DFT results

Calculations on tetragonal GaInN₂ (P4̄m2) with DFT (r2SCAN) yield a wavenumber of the lowest-lying optical phonon at the Brillouin zone centre (negative if imaginary) of 147.5 cm⁻¹.
With PET-OMAD-S (machine-learned potential), we obtain for PdCu7 (Pmm2) a wavenumber of the lowest-lying optical phonon at the Brillouin zone centre (negative if imaginary) of 73.02 cm⁻¹.
With PBE+D3(BJ), we obtain for tetragonal CuO₂Sn (P4mm) a wavenumber of the lowest-lying optical phonon at the Brillouin zone centre (negative if imaginary) of 148.9 cm⁻¹.
Calculations on Cs3Cl2Br (Immm) with DFT (PBE) yield a wavenumber of the lowest-lying optical phonon at the Brillouin zone centre (negative if imaginary) of 36.39 cm⁻¹ and a mean high-frequency relative permittivity of 2.413.
With EAM (force field), we obtain for tetragonal CoFe₂Pt (I4/mmm) a wavenumber of the lowest-lying optical phonon at the Brillouin zone centre (negative if imaginary) of 130.3 cm⁻¹.
Calculations on trigonal AlInN₂ (P3m1) (at 3 gigapascals) with PET-OMat-S (machine-learned potential) yield a wavenumber of the lowest-lying optical phonon at the Brillouin zone centre (negative if imaginary) of 146.2 cm⁻¹.
With DFT (PBE), we obtain for tetragonal AsIn₂Sb (P4̄m2) a wavenumber of the lowest-lying optical phonon at the Brillouin zone centre (negative if imaginary) of 44.19 cm⁻¹.
Calculations on CaZn3O4 (R3m) with MACE-MPA-0 (machine-learned potential) yield a wavenumber of the lowest-lying optical phonon at the Brillouin zone centre (negative if imaginary) of 37.25 cm⁻¹.
With DFT (PBE), we obtain for trigonal PbSe₃Sn₂ (P3̄m1) a wavenumber of the lowest-lying optical phonon at the Brillouin zone centre (negative if imaginary) of 11.47 cm⁻¹.
Calculations on hexagonal Cl₃N₃Ni₂Sc₂ (P6̄m2) with SevenNet-l3i5 (machine-learned potential) yield a wavenumber of the lowest-lying optical phonon at the Brillouin zone centre (negative if imaginary) of -197.8 cm⁻¹.
Calculations on a two-dimensional (2D) nanosheet of S₂Ta with DFT (LDA) yield a wavenumber of the lowest-lying optical phonon at the Brillouin zone centre (negative if imaginary) of 229.9 cm⁻¹.
With PET-OMat-S (machine-learned potential), we obtain for tetragonal Al₃Co₃NbTi (P4̄m2) a wavenumber of the lowest-lying optical phonon at the Brillouin zone centre (negative if imaginary) of 104.0 cm⁻¹.
With PET-OMat-S (machine-learned potential), we obtain for BiMn2SbO6 (Cm) a wavenumber of the lowest-lying optical phonon at the Brillouin zone centre (negative if imaginary) of 41.26 cm⁻¹.
Calculations on tetragonal HfO₆Pb₂Ti (P4/mmm) with SevenNet-l3i5 (machine-learned potential) yield a wavenumber of the lowest-lying optical phonon at the Brillouin zone centre (negative if imaginary) of -260.6 cm⁻¹.
With DFT (LDA), we obtain for tetragonal OPb₂S (P4̄m2) a wavenumber of the lowest-lying optical phonon at the Brillouin zone centre (negative if imaginary) of -124.1 cm⁻¹.
With DFT (PBEsol), we obtain for trigonal As₅In₆P (P3m1) (+2.4% equibiaxial strain in (0001)) (remark: doubtful: differences from other cells or methods may come from unequal k-meshes, smearings or other settings) a wavenumber of the lowest-lying optical phonon at the Brillouin zone centre (negative if imaginary) of 28.04 cm⁻¹.
With PW91, we obtain for WO2 (P42/mnm) (on the lattice of SnO2) a wavenumber of the lowest-lying optical phonon at the Brillouin zone centre (negative if imaginary) of -365.8 cm⁻¹.
In the lab, Ge3N4 (Fd-3m) shows a refractive index of 2.4 (Brillouin scattering combined with laser ultrasonics). With DFT (r2SCAN), we obtain for phenacite-type Ge₃N₄ a wavenumber of the lowest-lying optical phonon at the Brillouin zone centre (negative if imaginary) of 112.6 cm⁻¹, a mean high-frequency relative permittivity of 4.774, an orientationally averaged refractive index in the long-wavelength limit of 2.185 and a linear birefringence (e-ray index minus o-ray index) of 0.032.
Calculations on orthorhombic HfO₃Sr (Imma) with DFT (PBE) yield a wavenumber of the lowest-lying optical phonon at the Brillouin zone centre (negative if imaginary) of 72.51 cm⁻¹, a mean high-frequency relative permittivity of 4.361 and an orientationally averaged refractive index in the long-wavelength limit of 2.088.
Calculations on rhombohedral CdTe₂Zn (R3m) (with the lattice vectors of HgZnTe₂) with PET-OMAD-S (machine-learned potential) yield a wavenumber of the lowest-lying optical phonon at the Brillouin zone centre (negative if imaginary) of 37.10 cm⁻¹.
With DFT (PBEsol), we obtain for cubic perovskite O₃PbSn (at 9 gigapascals) a wavenumber of the lowest-lying optical phonon at the Brillouin zone centre (negative if imaginary) of -106.8 cm⁻¹.
With PBE+D3, we obtain for hcp Li (P6₃/mmc) a wavenumber of the lowest-lying optical phonon at the Brillouin zone centre (negative if imaginary) of 126.4 cm⁻¹.
With DFT (PBE), we obtain for InAlSb2 (P3m1) (-1.2% biaxial strain in the (0001) plane) a wavenumber of the lowest-lying optical phonon at the Brillouin zone centre (negative if imaginary) of 37.71 cm⁻¹.
In the lab, unstrained AsB (zincblende, F-43m) shows a refractive index of 3.04 (at 908 nm). Calculations on wurtzite AsB (P6₃mc) (+2% equibiaxial strain in (0001)) with DFT (PBE) yield a wavenumber of the lowest-lying optical phonon at the Brillouin zone centre (negative if imaginary) of 131.5 cm⁻¹, a mean high-frequency relative permittivity of 9.826 and an orientationally averaged refractive index in the long-wavelength limit of 3.135.
Calculations on monoclinic NbS₇SeW₃ (Pm) with GFN1-xTB (tight binding) yield a wavenumber of the lowest-lying optical phonon at the Brillouin zone centre (negative if imaginary) of 19.45 cm⁻¹.
Calculations on cubic Al₃N₄Sc (Pm3̄m) (+1% strain applied along the [110] axis) with DFT (PBEsol) yield a wavenumber of the lowest-lying optical phonon at the Brillouin zone centre (negative if imaginary) of 245.2 cm⁻¹ and a mean high-frequency relative permittivity of 6.666.
Calculations on tetragonal GeSe₄Sn (I4̄) with DFT (PBE) yield a wavenumber of the lowest-lying optical phonon at the Brillouin zone centre (negative if imaginary) of 40.67 cm⁻¹, a mean high-frequency relative permittivity of 6.988 and an orientationally averaged refractive index in the long-wavelength limit of 2.643.
Calculations on trigonal Al₄SSeTe₂ (P3m1) with SevenNet-0+D3(BJ) (machine-learned potential) yield a wavenumber of the lowest-lying optical phonon at the Brillouin zone centre (negative if imaginary) of 23.23 cm⁻¹.
Calculations on monoclinic HfSi₄Ta₃ (Pm) with PET-OMat-S (machine-learned potential) yield a wavenumber of the lowest-lying optical phonon at the Brillouin zone centre (negative if imaginary) of 111.6 cm⁻¹.
Calculations on orthorhombic MoW (Cmmm) (+3% equibiaxial strain in (010)) with EAM (force field) yield a wavenumber of the lowest-lying optical phonon at the Brillouin zone centre (negative if imaginary) of 133.1 cm⁻¹.
With r2SCAN+rVV10, we obtain for trigonal BP₂Sb (P3̄m1) a wavenumber of the lowest-lying optical phonon at the Brillouin zone centre (negative if imaginary) of -65.96 cm⁻¹.
Calculations on tetragonal GeN₂Zr (P4/mmm) with DFT (PBEsol) yield a wavenumber of the lowest-lying optical phonon at the Brillouin zone centre (negative if imaginary) of -160.5 cm⁻¹.